{"formula": "sulfur–antimony neutral-atom pair in isolation", "case": "lowest electronic state found, classical scattering by the repulsive part of the potential, Sb striking S at rest, by laboratory energy", "xc": "scalar-relativistic r2SCAN", "remark": "not checked against measurements", "Sn at 480 eV [eV Å²]": 683, "Sn at 1439 eV [eV Å²]": 1210, "Sn at 4798 eV [eV Å²]": 2100, "Sn at 14394 eV [eV Å²]": 3030}
{"formula": "Si–N scission of a water-solvated silicon nitride cluster (Si(NH2)2(OH)-N(SiH3)2) by HF in combination with the H3O⁺ cation", "case": "3 further explicit waters, etchant at 1 mol/L, its parts already together, associative path", "xc": "ωB97M-V/C-PCM//B3LYP-D4", "remark": "this method missed its lab check; in ωB97M-V/SMD it lies below a neighboring minimum, so is no barrier from that side", "ΔG(TS4) vs. separated reactants (H transfer, 25 °C) [kJ mol⁻¹]": -93.2}
{"formula": "AlN(0001) with 3/4 ML NH2 and 1/4 ML NH3 on the top-layer Al atoms", "case": "reaction Mo(C6H6)2 → Mo(C6H6)* + C6H6, 1.00 nm² cell, gas at 10 Pa", "xc": "transition-state theory on r2SCAN+rVV10", "remark": "this method missed its lab check on sticking probabilities; a lower path may exist; an upper limit; from a constrained structure, not a true saddle; the polar slab has an unscreened field; with estimated vibrations", "Arrhenius Ea of the reaction from the adsorbed state at 250 °C [eV]": 2.27, "log10(A / s⁻¹) for the reaction from the adsorbed state at 250 °C": 12.0, "log10 of the forward rate constant from the adsorbed state (s⁻¹) at 250 °C": -9.9}
{"formula": "amorphous phase of In-Ga-Zn-O with 4:2:3 cation stoichiometry", "case": "Zn atom (bonded to 4 O; 2.66 Å from the defect) at interstitial H (charge -1; as a hydroxyl; nearest metals Zn at 2.7 Å, Ga at 2.7 Å, Zn at 2.7 Å, In at 2.8 Å and In at 3.0 Å)", "xc": "r2SCAN", "remark": "such values missed their lab check; a learned potential made the glass; metals trap two of the electrons, and in HSE06 such forms are almost never as stable as charge +1; includes a lasting rearrangement of the glass", "⁶⁷Zn NMR quadrupolar coupling parameter C_Q [MHz]": 25.6, "EFG tensor asymmetry": 0.34}
{"formula": "bixbyite In2O3", "sg": "No. 206", "case": "zinc in an interstitial position (Zn_{i}), charge +2, no free-carrier scattering, 1e20 defects/cm³", "xc": "PBEsol (partly with r2SCAN force constants) + T-matrix and Boltzmann transport", "remark": "the same calculation in r2SCAN missed its lab check on dopants that give free carriers; the defect's scattering is probably a little low", "reduction in lattice thermal conductivity at room temperature [%]": 34, "additional thermal resistivity at room temperature [m K/kW]": 39}
{"formula": "monoclinic HfO2", "sg": "No. 14", "case": "vacancy–tin complex (v_{O}–Sn_{Hf}), charge +1, spin 1/2, on the O site with 3 Hf at a mean 2.08 Å, about C1 symmetry, nucleus: Hf with 6 O at 2.01 to 2.21 Å, 3.38 Å from the atom with the most spin", "xc": "HSE06", "remark": "this charge is never the stable one; the isotropic part lacks core polarization", "Hf-177 isotropic HFCC [MHz]": 12.2, "b(¹⁷⁷Hf) in A∥ = a + 2b [MHz]": 1.41}
{"formula": "thermal ALD of Rh on Rh(111) from Rh(CH2CHCHCH2)Cp, then N2H4", "case": "doses: 10 Pa for 2 s then 100 Pa for 10 s, with 5 s purges", "xc": "a mean-field microkinetic model on RPBE//rev-vdW-DF2 (worse than guessing on published processes)", "remark": "this model missed its lab check; the precursor already loosens a ligand as it lands; the model has no sink for the precursor's carbon, so any that stays limits growth; no sign that the precursor is stable", "ALD window upper limit (scan range 50–400 °C) [°C]": 400}
{"formula": "ZrClBr + Br⁺ dissociation channel of isolated ZrClBr2⁺", "xc": "ωB97M-V//ωB97X-D3(BJ)", "remark": "not checked against measurements", "reaction energy for dissociation at 0 K [eV]": 8.41}
{"formula": "HfO2/nitrided SiO2 on Si(001)", "case": "O atom (bonded to 2 Si at 1.64 to 1.69 Å with an angle of 144°; 3.4 Å from the defect's centre; 1.2 Å into the amorphous SiO2 from the Si/SiO2 interface at the channel's lower face) at a Si dangling bond (backed by three Si) (charge 0; spin moment 1 μB; 0.5 Å into the Si from the Si/SiO2 interface at the channel's lower face) in a stack", "xc": "HSE06 ΔSCF", "remark": "atoms' shifts narrowly missed their lab check; one small model of the interface; the mean of any spin-split line", "O 1s BE shift vs. the mean BE inside defect-free a-SiO2 on the channel's top surface [eV]": -0.22}
{"formula": "am-InGaZnO4", "case": "In atom (neighbours O at 2.01, 2.07, 2.09 and 2.17 Å; nearest metal Ga at 3.34 Å; 3.97 Å from the defect) at interstitial H (charge 0; as H on metal; nearest metals Zn at 1.8 Å, Zn at 2.7 Å, Ga at 3.0 Å, Ga at 3.3 Å and Ga at 3.3 Å)", "xc": "r2SCAN", "remark": "a learned potential made the glass; this method's Ga and In couplings were 30 to 70% too small in two measured radicals; the isotropic part lacks core polarization; this form is never the stable one in HSE06", "isotropic part of the ¹¹⁵In hyperfine tensor [MHz]": -10.1, "smallest-magnitude principal value of the ¹¹⁵In hyperfine tensor [MHz]": -8.2, "intermediate-magnitude principal value of the ¹¹⁵In hyperfine tensor [MHz]": -10.8, "¹¹⁵In HFCC (largest-magnitude principal component) [MHz]": -11.3}
{"formula": "gas-phase reaction SiH3(OSiMe3) → SiH2 + SiMe3(OH)", "xc": "transition-state theory on ωB97M(2)//PBE0-D3(BJ)", "remark": "not checked against measurements", "log10 of the first-order rate coefficient at the high-pressure limit, in s⁻¹, at 200 °C": -24.1, "log10 of the first-order rate coefficient at the high-pressure limit, in s⁻¹, at 300 °C": -17.5, "log10 of the first-order rate coefficient at the high-pressure limit, in s⁻¹, at 400 °C": -12.9}
{"formula": "second transition state in the aqueous cleavage of the Si-H bond of SiH2(SiH3)-H (a cluster model of silicon) by OH⁻", "case": "3 further explicit waters, etchant at 1 mol/L, associative path; at this point: Si-H breaks", "xc": "ωB97M-V/SMD//B3LYP-D4", "Si(central)–H(leaving) Wiberg index": 0.16, "IAO partial charge of the central Si [e]": 0.80, "net atomic charge of the leaving H from IAO population analysis [e]": -0.46}
{"formula": "pristine Mo(110)", "case": "reaction Mo(PhEt)2 → C16H19Mo* + H* (by C-H scission; Mo(PhEt)2 = bis(ethylbenzene)molybdenum) at a full inhibitor layer of aniline (bound by aniline → C6H6N* + ½ H2; 2.6 per nm²), less one molecule per cell,, 1.54 nm² cell", "xc": "optB88-vdW//r2SCAN+rVV10", "remark": "not checked against measurements; a spectator ligand has slipped on or left its metal; a structure isn't fully relaxed", "transition-state energy relative to the separated reactants [eV]": -1.26, "inhibitor-induced shift in transition-state energy (inhibited minus uninhibited surface, each at its best site) [eV]": 1.60, "reaction energy with the products still adsorbed, referenced to the separated reactants [eV]": -2.36}
{"formula": "an isolated pair of neutral He and Pt atoms", "case": "lowest electronic state found, relative to the separate atoms", "xc": "scalar-relativistic PBE0", "remark": "not checked against measurements", "interatomic potential at 0.1 Å [eV]": 9525.5, "interatomic potential at 0.125 Å [eV]": 6492.1, "interatomic potential at 0.15 Å [eV]": 4620.6, "interatomic potential at 0.2 Å [eV]": 2554.4, "interatomic potential at 0.25 Å [eV]": 1558.1, "interatomic potential at 0.3 Å [eV]": 1022.8}
{"formula": "gas-phase electron-impact dissociative ionization Rh(CO)(NH3) + e⁻ → NH3⁺ + Rh(CO) + 2e⁻", "xc": "B2GP-PLYP-D3(BJ)//ωB97X-D3(BJ)", "remark": "not checked against measurements", "thermodynamic energy threshold E_thr at 0 K [eV]": 11.49}
{"formula": "intermetallic NbAl3", "sg": "No. 139", "case": "H_{i} diffusion, no tunneling, in the fastest direction, within the (001) plane, under 1 bar of H2, as if the solution stayed dilute and no compound formed", "xc": "PBEsol + harmonic transition-state theory on rescaled r2SCAN geometries and vibrations", "remark": "not checked against measurements", "log₁₀ of the permeability Φ (atoms m⁻¹ s⁻¹) at 100 °C": 7.2, "log₁₀ of the permeability Φ (atoms m⁻¹ s⁻¹) at 400 °C": 12.6, "log₁₀ of the permeability Φ (atoms m⁻¹ s⁻¹) at 800 °C": 15.1}
{"formula": "gaseous BiBr⁺", "case": "doublet, cation of: bismuth monobromide", "xc": "ωB97X-D3(BJ)", "ZPVE [eV]": 0.018, "vibrational constant ωe [cm⁻¹]": 294}
{"formula": "gallium phosphide (GaP)", "sg": "No. 186", "case": "γ-line for a rigid shift of 1/3[1-100] on the (0001) plane, in the glide set", "xc": "PBEsol on r2SCAN geometries", "remark": "not checked against measurements", "unstable stacking energy, atoms relaxed only perpendicular to the fault plane [mJ/m²]": 1399, "γ-surface energy at the full slip vector, atoms relaxed only perpendicular to the slip plane [mJ/m²]": -24.0}
{"formula": "one carbon atom incorporated on the nickel sublattice of NiSi2 at 0.7 Å below the silicon-terminated (111) face", "case": "C relaxes off the site", "xc": "r2SCAN+rVV10 on rescaled rev-vdW-DF2 geometries", "remark": "the same calculation in rev-vdW-DF2 missed its lab check on pure metals", "ΔE_subst with CH4(g) → C + 2 H2(g) as the C source and ferromagnetic Ni(s) as the Ni sink [eV]": 5.46}
{"formula": "niobium–tin neutral-atom pair in isolation", "case": "lowest electronic state found, spin-unrestricted", "xc": "scalar-relativistic r2SCAN", "remark": "spin-contaminated, so the true ground state's may differ", "net number of unpaired spins at a separation of 2.2 Å": 3, "net number of unpaired spins at a separation of 2.4 Å": 3}
{"formula": "α-WCl6", "xc": "rev-vdW-DF2", "remark": "has imaginary modes", "atomic volume [Å³/atom]": 25.8, "experiment": "volume = 25.50 Å³/atom (diffraction)"}
{"formula": "adsorbate-free CoSi2(111) cut to expose an intact Si-Co-Si sandwich layer", "case": "In atom (in Cl2In; bonded to 2 Cl, and to Co and 2 Si of the surface) of reacted InCl3 (split into Cl2In (on Co and Si) and Cl (on Co and Si)), coverage 0.91 per nm²", "xc": "r2SCAN on r2SCAN+rVV10 geometries", "remark": "other products may be lower", "ground-state partial charge on In from Bader analysis [e]": 1.02, "final-state partial charge on In from Bader analysis, including the charge of the core hole [e]": 1.08, "gain in QTAIM electron population of the adsorbate due to the core hole (exaggerates the charge transfer)": 0.91}
{"formula": "CH2CHCHCH2 on Ir(211)", "xc": "rev-vdW-DF2", "change in zero-point energy upon adsorption [eV]": 0.03, "total net Bader charge summed over the adsorbate atoms [e]": -0.15, "ΔΦ (after minus before adsorption) at one adsorbate per 1.09 nm² [eV]": -0.68, "top harmonic vibrational frequency of the adsorbed species [cm⁻¹]": 3036}
{"formula": "gaseous ZnMeEt", "case": "name: ethyl(methyl)zinc", "xc": "ωB97X-D3(BJ)", "distance from the Zn centre to the nearest ligand C atom [angstrom]": 1.945, "longest Zn–C distance from the central atom to a ligand [angstrom]": 1.953, "C-Zn-C bond angle [°]": 180}